DFT results

Q: What does r²SCAN+D3(BJ) give for HP1-SiS$_{2}$ (P2$_{1}$/c, #14) (uniaxially strained by -3.6% along [001])?
A: The energy relative to the unstrained structure is 5.252 meV/atom and the uniaxial tensile stress (negative in compression) is -1.897 GPa.

Experiment gives La1 O3 Sc1 (perovskite, Pnma) a density of 5.786 g/cm³ (from unit-cell volume).
Task: estimate the r2SCAN meta-GGA result for La1 O3 Sc1 (P3m1, #156).
Answer: cell parameter a 3.697 Å, cell length c 5.866 Å, mass density 5.545 g cm⁻³ and mean nearest-neighbor separation 2.195 Å

Task: estimate the DFT-LDA result for Pb1 Sn1 Te2 (C2/m, #12) (remark: doubtful: it includes the strain energy of another functional's geometry).
Answer: energy relative to the C2/m ordering 0.331 meV/atom

Task: estimate the DFT-LDA result for As1 Fe1 O6 Sr2 (I4/m, #87) (in the ferromagnetic phase).
Answer: highest spin magnetic moment among all atomic sites 3.834 Bohr magnetons and median optical transition energy E$_{med}$ 6.861 eV

Q: What does WC give for In1 O4 P1 (P6$_{2}$22, #180)?
A: The frequency of the lowest Γ-point optical mode (negative values denote imaginary frequencies) is -120.9 1/cm.

Task: estimate the SCAN+rVV10 result for B3 N5 Sb2 (I$\bar{4}$m2, #119).
Answer: electronic DOS in a window of about ±0.2 eV centered on the Fermi energy 0.127 states/eV per atom

Task: estimate the r²SCAN+D3(BJ) result for C6H11NO5 (P1).
Answer: distance from N to its farthest first-shell neighbor 1.051 Å

Q: What does HSE06 hybrid DFT give for Cd3 Ge1 S3 Te1 (Amm2, #38) ((001)-plane biaxial strain: -4.5%)?
A: The conduction-band effective mass is 0.34 m₀.

Q: What does mTASK give for ScIn3AlN5 (Imm2)?
A: The calculated energy band gap is 1.38 eV.

Task: estimate the r²SCAN+rVV10 result for RbAgF6 (R-3).
Answer: atomic volume 14.7 A^3/atom

Q: What does r²SCAN+D3(BJ) give for C$_{8}$H$_{26}$Al$_{2}$N$_{4}$ (P$\bar{1}$, #2)?
A: The cell parameter a is 6.061 Å, the unit-cell edge length b is 6.792 Å, the cell length c is 8.497 Å, the mass density is 1.181 g cm⁻³, the mean nearest-neighbor separation is 1.180 Å and the minimum distance from Al to its nearest neighbors is 1.589 Å.

Measurements on Lu2 S3 (R-3c) find a band gap of 3.44 eV (295 K, optical absorption edge).
Task: estimate the HSE06 hybrid DFT result for Lu2 S3 (Pnma, #62).
Answer: calculated energy band gap 1.53 eV

Q: What does DFT (PBEsol) give for Cu1 Te4 Ti2 (C2/m, #12)?
A: The atomic volume is 22.7 A^3/atom.

Q: What does BLYP give for Cd1 Se8 Zn7 (P3m1, #156)?
A: The atomic volume is 26.1 A^3/atom.

Task: estimate the LAK result for Mg6 O8 Sn1 (Fm$\bar{3}$m, #225) (+1.5% biaxial (001) strain at constant perpendicular cell length).
Answer: conduction-band effective mass 0.35 m₀

Q: What does DFT (PBEsol) give for Gd2CoAl4Si2 (I4/mmm) (+4.5% shear strain between [110] and [001])?
A: The electronic DOS in a window of about ±0.2 eV centered on the Fermi energy is 0.375 states/eV per atom, the spin polarization near the Fermi level is -27.10 %, the highest spin magnetic moment among all atomic sites is 6.829 Bohr magnetons, the energy relative to the unstrained structure is 6.627 meV/atom and the σ$_{shear}$ is 2.653 GPa.

Task: estimate the mTASK result for Ga8 P7 Sb1 (I$\bar{4}$2m, #121) ((001)-plane biaxial strain: +1.6%).
Answer: calculated energy band gap 1.97 eV

Q: What does DFT (PBEsol) give for Cr1 Mn2 O6 Zn1 (R3, #146)?
A: The highest spin magnetic moment among all atomic sites is 3.118 Bohr magnetons.

Q: What does SevenNet-0 (machine-learned potential) give for O1 Pb1 Zr3 (Cmcm, #63)?
A: The formation energy is -1.11 eV per atom.

Q: What does DFT-LDA give for Cs3 Se4 Ta1 (I$\bar{4}$2m, #121) (remark: doubtful)?
A: The conduction-band effective mass is 0.83 m₀.

Q: What does r2SCAN meta-GGA give for Bi4 Pt4 Ti3 (I$\bar{4}$2m, #121) ((100)-plane biaxial strain: +1%)?
A: The atomic volume is 23.1 A^3/atom.

Q: What does r²SCAN+rVV10 give for Ge1 O8 Pb5 (P$\bar{1}$, #2) ((001)-plane biaxial strain: -1%)?
A: The energy relative to the unstrained structure is 1.736 meV/atom and the mean in-plane normal stress in the tension-positive convention is -1.536 GPa.

Task: estimate the DFT (PBEsol) result for C2 Fe1 P2 Ru3 Sc2 (Cm, #8) ((100)-plane biaxial strain: -0.8%).
Answer: atomic volume 12.9 A^3/atom

Task: estimate the r2SCAN meta-GGA result for Cl2 Cs1 Hg1 N1 O3 (P6$_{3}$/mmc, #194) ((10$\bar{1}$0)-plane biaxial strain: -0.5%).
Answer: energy relative to the unstrained structure 0.213 meV/atom and mean in-plane normal stress in the tension-positive convention -0.141 GPa